Simulation summary

ordered HgSe<sub>0.5</sub>Te<sub>0.5</sub> (space group #156) by r2SCAN+SOC => theoretical E<sub>g</sub> 0.00 eV
CdCuOS (space group P4/nmm), +1.5% biaxial strain in the (100) plane, other dimensions held by LDA => density of states N(E) averaged over approximately E<sub>F</sub> ± 0.2 eV 0.275 states/eV per atom
InGaPSb (space group #156) by PBEsol+D3 => lowest optical-branch frequency at the BZ center (negative for an imaginary mode) 40.01 1/cm
GaSb, biaxial ε<sub>∥</sub> = +2.4%, (111) plane by HSE06 => theoretical E<sub>g</sub> 0.35 eV [observed: unstrained GaSb (F-43m): band gap 0.8 eV (80 K, optical absorption edge)]
CaPd<sub>2</sub>As<sub>2</sub>P<sub>2</sub> (space group #71) by PBEsol+DMFT => highest long-lived on-site d-electron moment in the paramagnetic (PM) phase 0.000 Bohr magnetons, max. instantaneous d moment 0.709 Bohr magnetons, ratio of the quasiparticle effective mass to the band mass 1.017
BaAsBS<sub>4</sub> (space group #12) by PBEsol => V/N 24.4 A^3/atom
TaP (space group #109) by r²SCAN => unit-cell edge length a 3.322 Å, c lattice constant 11.41 Å, theoretical density 11.18 g/cm^3, ⟨d<sub>NN</sub>⟩ 2.525 Å, minimum first-shell distance around Ta 2.525 Å, maximum first-shell bond length around tantalum 2.534 Å [observed: a = 3.317, c = 11.33 Å, density 10.9 g/cm³ (NbAs type)]
Sc<sub>2</sub>GeSe<sub>4</sub> (space group #166) by r2SCAN+D3(BJ) => ΔE<sub>f</sub> -0.75 eV/atom
chalcostibite CuSbS<sub>2</sub>, ε_[010] = -0.8%, uniaxial by HSE06 (remark: without LO-TO splitting) => top zone-centre optical mode 351 1/cm [observed: CuSbS2 (orthorhombic chalcostibite, Pnma): highest zone-centre phonon 332 cm⁻¹ (film, Raman spectroscopy)]
SiC (space group #58) by PET-OMAD-S (machine-learned potential) => Debye temperature from elastic wave velocities 1044 K [observed: SiC (3-layer polytype, F-43m): Debye temperature 1110 K (calorimetric, T→0 limit from published cryogenic heat capacities)]
HfSc<sub>2</sub>Au (space group #123) by PET-OMat-S (machine-learned potential) => lowest optical-branch frequency at the BZ center (negative for an imaginary mode) 76.66 1/cm
VSnO<sub>2</sub> (space group #166) by SevenNet-l3i5 (machine-learned potential) => G<sub>Hill</sub> 18.82 GPa, E<sub>Hill</sub> 52.48 GPa, single-crystal elastic constant C11 114.8 GPa, single-crystal elastic constant C12 101.0 GPa, single-crystal elastic constant C13 10.69 GPa, single-crystal elastic constant C33 276.2 GPa